Computed values

AlGaInSb3 (Cm) by DFT-PBEsol => D(E) averaged from about 0.4 eV below to about 0.4 eV above EF 0.485 states/eV per atom
chalcopyrite CdGeP2, I-42d configuration by DFT-PBEsol => volume 22.1 Å^3/atom [experimental value: CdGeP2 (I-42d): volume 22.15 Å³/atom (diffraction)]
MgSr2BN3 (P4/mmm) by DFT-HSE06 => calculated minimum direct band gap 1.657 eV
UCs2O2Br4 (C2/m) by MACE-MPA-0 (machine-learned potential) => frequency of the lowest Γ-point optical mode (negative values denote imaginary frequencies) 21.59 cm^-1
Cs6TaNbSe8 (P-43m), on the lattice of Cs6TaNbPo8 by DFT-r2SCAN => effective mass of electrons 1.04 m₀
GaRu2LuC (Cmcm) by PET-OMat-S (machine-learned potential) (remark: without LO-TO splitting) => maximum zone-center phonon frequency (no LO-TO splitting) 930 cm^-1
L12 SnNi3 (Pm-3m) by DFT-PBEsol => compression modulus 189 GPa
Ga2Au2CaSr (P-3m1), ε_[0001] = -3%, uniaxial by DFT-r2SCAN => average strain perpendicular to the loading direction 0.755 %
PbCdO3 (R-3) by GW (G₀W₀@r2SCAN) (remark: doubtful) => calculated minimum direct band gap 0.759 eV
Pb3Mg2S4Se (R3m) by DFT-PBEsol => volume 22.9 Å^3/atom
Ga5In2P7 (R3m) by DFT-PBEsol => harmonic average of the effective mass of holes over crystal directions 0.267 m₀
Pd5Ba6O15 (R32) by DFT-r2SCAN => volume 15.3 Å^3/atom
KLuTe2 (P63/mmc) by DFT-PBEsol (remark: without LO-TO splitting) => maximum zone-center phonon frequency (no LO-TO splitting) 162 cm^-1
LiCd2GaTe4 (I-42m) by DFT-PBEsol => effective mass of electrons 0.12 m₀
Ga4Pd (Ccce) by MACE-MPA-0 (machine-learned potential) => ΔEf -0.24 eV per atom
Sc2Ga2Se3Te3 (P2/m) by DFT-r2SCAN (remark: doubtful: it includes the strain energy of another functional's geometry) => ΔEf -1.03 eV per atom
ZrNi4S4 (I-42m) by DFT-PBEsol => compression modulus 116 GPa
Ti2MnIr2CoAl2 (P-4m2) by MACE-MPA-0 (machine-learned potential) => C44 127.9 GPa, Poisson's ratio (Voigt–Reuss–Hill average) 0.291, polycrystalline longitudinal sound velocity 5.613 km s⁻¹, speed of sound (shear waves, polycrystal) 3.046 km s⁻¹, Debye temperature derived from elastic moduli 422.4 K
MoW5Ta (Fmm2), biaxial ε∥ = -1.5%, (001) plane by MACE-MPA-0 (machine-learned potential) => volume 16.1 Å^3/atom
Rh2Ni6La4SiGe7 (I-42m) by DFT-PBEsol => volume 16.8 Å^3/atom
CoNi (C2/m) by SCAN => calculated VBM–CBM gap 0.00 eV
Pb2CdSnTe4 (R3m) by DFT (LDA) (remark: doubtful: it includes the strain energy of another functional's geometry) => ΔEf -0.30 eV per atom
K3Tl3H4F2 (C2), on the lattice of Cs3K3H4F2 by DFT-HSE06 => calculated VBM–CBM gap 1.16 eV
SnSi7C8 (R3m), biaxial ε∥ = +1%, (0001) plane by DFT-r2SCAN => ε⊥ (normal to the (0001) plane) -0.200 %